In₂Se₂S (Cm, monoclinic) by rev-vdW-DF2 → volume 26.9 Å³ per atom
WC (Cmcm, orthorhombic) by r2SCAN meta-GGA → volume 11.4 Å³ per atom [experiment: WC (P-6m2): volume 10.38 Å³/atom (300 K, diffraction)]
CaAg₃B (P6̄m2, hexagonal) by DFT (PBEsol) → volume 17.8 Å³ per atom
Al5P2AsSb2 (I-4m2) by HSE06 hybrid DFT → volume 24.3 Å³ per atom
Au2ZrAl (P4/mmm) by r2SCAN meta-GGA → volume 17.7 Å³ per atom
Pb₂Si₃C₃ (Pm, monoclinic) by DFT (PBEsol) → volume 15.9 Å³ per atom
Co₂TaSi₂ (I4/mmm, tetragonal) by HSE12s → volume 12.2 Å³ per atom
Ag₂CuSbTe₄ (I4̄2m, tetragonal), [100] axis strained uniaxially by +1% by r2SCAN meta-GGA → volume 31.4 Å³ per atom